We ran DFT (PBEsol) on GaAgLa2 in P4/mmm (P = 6 GPa) and found that its a-axis lattice constant is 3.531 Å, its c-axis lattice parameter is 7.610 Å, its ρ is 7.972 g/cm3, its mean nearest-neighbour distance is 3.123 Å and its average distance from the La site to its 14 nearest neighbors is 3.346 Å.
We ran r2SCAN+rVV10 on Al2B4N5P in Cm (P = 0.5 GPa) and found that its a-axis lattice constant is 14.53 Å, its cell parameter along the b axis is 2.574 Å, its c-axis lattice parameter is 8.250 Å, its ρ is 2.322 g/cm3, its mean nearest-neighbour distance is 1.544 Å and its minimum distance from Al to its nearest neighbors is 1.741 Å.
When GaIn2P3 in P3m1 (-0.75% [0001] uniaxial strain) is calculated with DFT (PBEsol), the a-axis lattice constant is 4.060 Å, the c-axis lattice parameter is 9.887 Å, the ρ is 4.616 g/cm3, the mean nearest-neighbour distance is 2.443 Å, the minimum distance from P to its nearest neighbors is 2.344 Å and the first-shell P bond distance (max.) is 2.538 Å.
When AlB2N3 in C2/m is calculated with r2SCAN+rVV10, the a-axis lattice constant is 13.72 Å, the cell parameter along the b axis is 2.661 Å, the c-axis lattice parameter is 8.120 Å, the ρ is 2.439 g/cm3, the mean nearest-neighbour distance is 1.487 Å and the conventional-cell β is 123.6 degrees.
When ordered Mg3Sb1.5As0.5 in R-3m (P = 2 GPa) is calculated with r2SCAN meta-GGA, the a-axis lattice constant is 8.932 Å, the c-axis lattice parameter is 11.44 Å, the ρ is 3.694 g/cm3, the mean nearest-neighbour distance is 2.697 Å, the minimum distance from As to its nearest neighbors is 2.654 Å and the first-shell As bond distance (max.) is 2.654 Å.
We ran r2SCAN meta-GGA on ScBe5 in P6/mmm (biaxial ε_∥ = -1%, (0001) plane) and found that its a-axis lattice constant is 4.492 Å, its c-axis lattice parameter is 3.525 Å, its ρ is 2.427 g/cm3, its mean nearest-neighbour distance is 2.256 Å, its minimum distance from Be to its nearest neighbors is 2.188 Å and its first-shell Be bond distance (max.) is 2.246 Å. When unstrained ScBe5 (CaCu5 type, P6/mmm) is measured, a = 4.55, c = 3.5 Å. When unstrained ScBe5 (P6/mmm) is measured, the density is 2.381 g/cm³ (X-ray density).
When IrCoCu4Al6 in P2/m is calculated with DFT (PBEsol), the a-axis lattice constant is 4.907 Å, the cell parameter along the b axis is 4.698 Å, the c-axis lattice parameter is 7.046 Å, the ρ is 6.824 g/cm3, the mean nearest-neighbour distance is 2.476 Å and the conventional-cell β is 91.56 degrees.
We ran DFT (PBEsol) on HgMg2SeTe2 in I-4m2 (biaxial ε_∥ = +1.2%, (001) plane) and found that its a-axis lattice constant is 4.559 Å, its c-axis lattice parameter is 18.07 Å, its ρ is 5.159 g/cm3, its mean nearest-neighbour distance is 2.703 Å, its minimum distance from Hg to its nearest neighbors is 2.813 Å and its first-shell Hg bond distance (max.) is 2.813 Å.
We ran DFT (PBE) on Ni5MnY3 in R-3 and found that its a-axis lattice constant is 7.833 Å and its c-axis lattice parameter is 17.09 Å.
When LuNi2B2C (lutetium nickel borocarbide) in I4/mmm (biaxial ε_∥ = -1.5%, (001) plane) is calculated with DFT (PBEsol), the a-axis lattice constant is 3.380 Å, the c-axis lattice parameter is 10.60 Å, the ρ is 8.946 g/cm3, the mean nearest-neighbour distance is 1.827 Å, the minimum distance from Ni to its nearest neighbors is 2.049 Å and the first-shell Ni bond distance (max.) is 2.049 Å. As measured, unstrained LuNi2B2C (I4/mmm) has a = 3.464, c = 10.631 Å (diffraction).
We ran DFT (PBE) on RhPd2 in C2/m (-0.75% uniaxial strain along [100]) and found that its a-axis lattice constant is 14.17 Å, its cell parameter along the b axis is 2.784 Å, its c-axis lattice parameter is 4.770 Å, its ρ is 11.78 g/cm3, its mean nearest-neighbour distance is 2.708 Å and its minimum distance from Rh to its nearest neighbors is 2.665 Å.
We ran DFT (PBE) on ordered Sn0.125Ge0.125Si0.75 in Cm and found that its a-axis lattice constant is 7.981 Å, its cell parameter along the b axis is 7.997 Å, its c-axis lattice parameter is 5.657 Å, its ρ is 3.310 g/cm3 and its mean nearest-neighbour distance is 2.423 Å.
We ran DFT (PBEsol) on In6Te7 in P21/m (at 6 GPa) and found that its a-axis lattice constant is 9.491 Å, its cell parameter along the b axis is 4.192 Å, its c-axis lattice parameter is 17.70 Å, its ρ is 7.601 g/cm3, its mean nearest-neighbour distance is 2.870 Å and its minimum distance from In to its nearest neighbors is 2.808 Å.
We ran DFT (PBEsol) on VCoPb2O6 in Pmm2 and found that its a-axis lattice constant is 3.696 Å, its cell parameter along the b axis is 7.507 Å, its c-axis lattice parameter is 4.766 Å, its ρ is 7.787 g/cm3 and its mean nearest-neighbour distance is 1.898 Å.
When Co3NiSi8 in R-3m (-1% biaxial strain in the (0001) plane) is calculated with DFT (PBEsol), the a-axis lattice constant is 3.724 Å, the c-axis lattice parameter is 37.22 Å, the ρ is 5.128 g/cm3, the mean nearest-neighbour distance is 2.280 Å, the minimum distance from Si to its nearest neighbors is 2.265 Å and the first-shell Si bond distance (max.) is 2.650 Å.
When RuCo3Si4 in R3 (+2% biaxial strain in the (0001) plane) is calculated with DFT (PBE), the a-axis lattice constant is 6.510 Å, the c-axis lattice parameter is 7.749 Å, the ρ is 6.835 g/cm3, the mean nearest-neighbour distance is 2.325 Å, the minimum distance from Co to its nearest neighbors is 2.300 Å and the first-shell Co bond distance (max.) is 2.839 Å.